Simulation summary

Crystal & Space group & System & Theory & Remark & Result & expt. \\
\hline
Ag2CuSn & P3m1 & P = 2 GPa & r²SCAN & - & a 3.046 Å; c 26.56 Å; theoretical density 9.291 g/cm^3; mean NN distance 2.730 Å; distance from tin to the closest atom in its first coordination shell 2.727 Å; longest Sn–neighbour distance in the first coordination sphere 3.071 Å & - \\
RuRhCo2 & P3m1 & - & PET-OMat-S (machine-learned potential) & without LO-TO splitting & highest-frequency Γ mode without LO–TO splitting 272 cm^-1 & - \\
ordered HgS0.5Te0.5 & P-4m2 & uniaxial [001] strain of +1.5% & Stillinger-Weber (force field) & - & average volume per atom 29 A^3/atom & - \\
Pb4Ti2Sb2O13 & Imm2 & (100) in-plane biaxial strain of +1.5% & GGA-PBE & - & calculated E_gap 1.4 eV & - \\
LuGa3 & Pm-3m & - & GGA-PBEsol & - & compression modulus 79 GPa & - \\
InAuS3 & Cc & (001) in-plane biaxial strain of +1.5% & GGA-PBEsol & - & a 5.971 Å; b lattice parameter 12.81 Å; c 6.389 Å; theoretical density 5.715 g/cm^3; mean NN distance 2.398 Å; distance from sulfur to the closest atom in its first coordination shell 2.345 Å & - \\
EuCuAl & Amm2 & - & PBE+U & - & net magnetic moment μ 2.4 μB per atom & - \\
defect chalcopyrite CdGa2Te4 & I-4 & +0.75% uniaxial strain along [001] & GGA-PBEsol & - & calculated E_gap 1.1 eV & - \\
kesterite CZTSe & I-4 & uniaxial [001] strain of -2.25% & GGA-PBEsol & - & average volume per atom 23 A^3/atom & unstrained Cu2ZnSnSe4 (I-42m): volume 22.93 Å³/atom (diffraction) \\
Y2InN3 & P-3m1 & P = 15 GPa & r²SCAN & - & static εr 31 & - \\
Sn5Ge7Si4 & P3m1 & - & PET-OMAD-S (machine-learned potential) & - & ΔEf 0.1 eV per atom & - \\
MgZnIn4O8 & F-43m & (001) in-plane biaxial strain of -3% & GGA-PBE & - & calculated lowest direct band-gap energy E_dir 1.530 eV & - \\
In2BAlAs4 & P3m1 & - & PET-OMat-S (machine-learned potential) & - & elastic constant C44 26.95 GPa & - \\
SnZnO2 & C2/m & - & rev-vdW-DF2 & - & theoretical density 5.808 g/cm^3; mean NN distance 2.107 Å; a 6.074 Å; b lattice parameter 3.503 Å; c 11.78 Å; lattice parameter β (conventional cell) 99.72 degrees & - \\
CuAu-ordered copper indium diselenide & - & - & PET-MAD-S 1.6 (machine-learned potential) & - & lowest zone-centre optic mode frequency (negative when imaginary) 53.57 cm^-1 & - \\
zinc-blende ZnTe & - & - & r2SCAN+D3(BJ) & - & average volume per atom 28 A^3/atom & volume 28.22 Å³/atom (diffraction) \\
NiSi2 & Fm-3m & +1.5% biaxial strain in the (001) plane & GFN1-xTB (tight binding) & without LO-TO splitting & highest-frequency Γ mode without LO–TO splitting 231 cm^-1 & - \\
GaBAs2 & R3m & (10-10) in-plane biaxial strain of -1% & CHGNet 0.3.0 (machine-learned potential) & - & strain energy 1.540 meV atom⁻¹; avg. in-plane stress (+ = tension) -1.373 GPa & - \\
L12 LaPb3 & Pm-3m & +1% biaxial strain in the (001) plane & r²SCAN & doubtful & average Fermi velocity 5.376 10⁵ m/s & - \\
Nb2CS2 & - & ultrathin sheet, +3% uniaxial strain along the shortest lattice vector & DFT-LDA & - & mean density of states in a window of roughly ±0.2 eV centred on EF 0.290 states/eV per atom; strain energy 9.928 meV atom⁻¹; uniaxial stress (tension positive) 6.151 N/m & - \\
AuCuO4 & Amm2 & P = 2 GPa & optB88-vdW & - & calculated E_gap 0.0 eV & - \\
NiCoB2 & Pmn21 & - & PET-OMat-S (machine-learned potential) & - & GH 122.4 GPa; Young's modulus (Voigt–Reuss–Hill average) 320.1 GPa & - \\
MoC & F-43m & - & GGA-PBE & - & mean density of states in a window of roughly ±0.2 eV centred on EF 0.607 states/eV per atom; average Fermi velocity 3.767 10⁵ m/s & - \\
cadmium sulphide & P63mc & P = 1 GPa & RPBE & - & calculated E_gap 1.2 eV & CdS (sphalerite, F-43m) at ambient pressure: band gap 2.42 eV (298 K) \\
RbK2VF7 & P4/mbm & - & PBE+U & - & largest single-site spin moment (m_max) 0.980 Bohr magnetons & - \\
HfMo2TiO8 & P2/m & +1.5% uniaxial strain along [001] & PBEsol+U & - & mean density of states in a window of roughly ±0.4 eV centred on EF 0.114 states/eV per atom; spin polarisation in the vicinity of the Fermi level 99.69 %; largest single-site spin moment (m_max) 1.772 Bohr magnetons & - \\
NbTiGe2 & Cmmm & - & PET-OMAD-S (machine-learned potential) & - & average volume per atom 16 A^3/atom & - \\
CaSb2O6 & Fm-3m & - & GGA-PBE & - & theoretical density 5.211 g/cm^3; mean NN distance 2.053 Å; a 7.851 Å; mean distance d_avg of the 6 nearest atoms from the Sb site 1.963 Å & - \\
HfSnSe4 & - & ultrathin sheet & revPBE & - & electron work function 5.6 eV & - \\
In6Al2P7As & P3m1 & keeping the Ga6Al2P7As lattice & HSE & - & calculated E_gap 1.8 eV & - \\
ordered Ge0.25Si0.75C & P3m1 & (0001) in-plane biaxial strain of +1.5% & GGA-PBEsol & - & a 3.163 Å; c 10.17 Å; theoretical density 3.863 g/cm^3; mean NN distance 1.903 Å; distance from carbon to the closest atom in its first coordination shell 1.879 Å; longest C–neighbour distance in the first coordination sphere 1.995 Å & - \\
ordered Zr0.25Hf0.75O2 & P2/m & keeping the ZrTi3O8 lattice & vdW-DF-cx & doubtful & direction-averaged hole mass mh (harmonic mean) 3.089 m_0 & - \\